{"formula": "Al2AsGaP2", "sg": "I-4m2", "xc": "GGA-PBEsol", "hole effective mass m_h* harmonically averaged over directions [m₀]": 0.257, "arithmetic mean of the Voigt and Reuss shear moduli [GPa]": 45.32, "Hill Young's modulus E_H [GPa]": 114.6, "elastic stiffness c11 [GPa]": 150.3, "elastic stiffness c12 [GPa]": 31.95}
{"formula": "rock-salt MgO", "case": "+0.8% axial strain in the [001] direction", "xc": "GGA-PBE", "hole effective mass m_h* harmonically averaged over directions [m₀]": 0.859}
{"formula": "zinc-blende CdS", "sg": "F-43m", "case": "-0.75% biaxial strain in the (111) plane", "experiment": "unstrained CdS (wurtzite, zincblende): hole mass = 0.8 m_e (300 K)", "xc": "LDA", "hole effective mass m_h* harmonically averaged over directions [m₀]": 0.280, "E(ε) − E(0) [meV atom⁻¹]": 0.899, "average in-plane normal stress (+ tensile, − compressive) [GPa]": -0.811}
{"formula": "C2K2O6Sr", "sg": "R-3m", "xc": "LDA", "hole effective mass m_h* harmonically averaged over directions [m₀]": 2.476}
{"formula": "wurtzite SZn", "case": "(11-20) plane strained biaxially by -2%", "experiment": "unstrained SZn (P63mc): hole mass = 1.4 m_e (along c, top)", "xc": "rev-vdW-DF2", "hole effective mass m_h* harmonically averaged over directions [m₀]": 0.445}
{"formula": "ordered In0.5Al0.5P", "sg": "P-4m2", "xc": "GLLB-SC", "hole effective mass m_h* harmonically averaged over directions [m₀]": 0.302}
{"formula": "rock-salt CaO", "sg": "Fm-3m", "case": "+1.6% uniaxial strain along [111], other dimensions held", "xc": "rev-vdW-DF2", "hole effective mass m_h* harmonically averaged over directions [m₀]": 0.843, "E(ε) − E(0) [meV atom⁻¹]": 2.381, "longitudinal stress in uniaxial tension (+) or compression (−) [GPa]": 3.386}
{"formula": "beta-N3Na", "xc": "WC", "hole effective mass m_h* harmonically averaged over directions [m₀]": 2.277}